DFT results

compound; space group; case; method; remark; result; expt.
Cu3AsS4; Pmn21; -; HSE06, on the structure from r2SCAN, of the electrons alone, at long wavelengths; -; "birefringence in HSE06 0.060; refractive index in HSE06 2.967"; refractive index = 3.089 (enargite, middle principal value)
Ba4Mg; I4/mmm; -; DFT-PBEsol; -; energy of formation -0.01 eV per atom; -
ZnAlSbTe; R3m; temperature: 300; DFT-HSE06; -; "lattice thermal conductivity in its best direction at 300 K by the Boltzmann equation in HSE06 16.00 W/(m K); mean lattice thermal conductivity with one isotope of each element at 300 K by the Boltzmann equation in HSE06 16.04 W/(m K); share of the heat-carrying phonons' scattering that is by four-phonon collisions at 300 K by the Boltzmann equation in HSE06 14.8 %; free path beyond which half of the heat is carried at 300 K by the Boltzmann equation in HSE06 93.6 nm; lattice thermal conductivity along a at 300 K by the Boltzmann equation in HSE06 16.00 W/(m K); lattice thermal conductivity along b at 300 K by the Boltzmann equation in HSE06 16.00 W/(m K)"; -
CsCl-type CaTl; Pm-3m; (321) surface; r2SCAN+rVV10; -; work function 3.26 eV; -
BiRuTe; P21/c; -; perturbation theory (r2SCAN); -; electronic permittivity, as AMSET was given it 25.3; -
SrSi6; Cmcm; -; DFT-r2SCAN; -; energy of formation -0.08 eV per atom; -
CuCd2GaSe2S2; Cm; -; Boltzmann equation in r2SCAN+rVV10; without scattering by electrons; "ratio of the best direction's lattice thermal conductivity to the worst's at 300 K by the Boltzmann equation in r2SCAN 1.52; lattice thermal conductivity in its worst direction at 300 K by the Boltzmann equation in r2SCAN 1.08 W/(m K); mean lattice thermal conductivity at 300 K by the Boltzmann equation in r2SCAN 1.34 W/(m K)"; -
CaPr2Sn2; P4/mbm; (3 1 0) slab; DFT-r2SCAN; -; work function 3.29 eV; -
Sc2GeO5; C2/c; (3 1 0) slab; r2SCAN+rVV10; -; surface energy 1.29 J/m²; -
chalcopyrite copper aluminum ditelluride; -; -; Boltzmann equation in r2SCAN+rVV10; -; "ratio of the best direction's lattice thermal conductivity to the worst's at 300 K by the Boltzmann equation in r2SCAN 1.03; lattice thermal conductivity in its worst direction at 300 K by the Boltzmann equation in r2SCAN 10.71 W/(m K); mean width of the phonons, as a share of their frequency, in r2SCAN with dispersion forces at 300 K 0.9 %; mean lattice thermal conductivity at 300 K by the Boltzmann equation in r2SCAN 10.94 W/(m K)"; thermal conductivity = 0.032 W/(cm K) (chalcopyrite)
rutile TiO2; P42/mnm; -; r2SCAN+rVV10; -; volume 10.3 Å³ per atom; volume = 10.41 Å³/atom (diffraction)
AlSiO3; P-31m; -; harmonic phonons in HSE06 (as a correction to r2SCAN's); -; "mean phonon frequency by HSE06 521 cm⁻¹; zero-point energy by HSE06 97.0 meV per atom; lowest phonon among the waves that double the cell (negative if imaginary) by HSE06 87 cm⁻¹; top of the phonon spectrum by HSE06 1000 cm⁻¹; root-mean-square displacement of O along one axis at 0 K by HSE06 0.0491 Å; mean force constant of O by HSE06 326 N/m"; -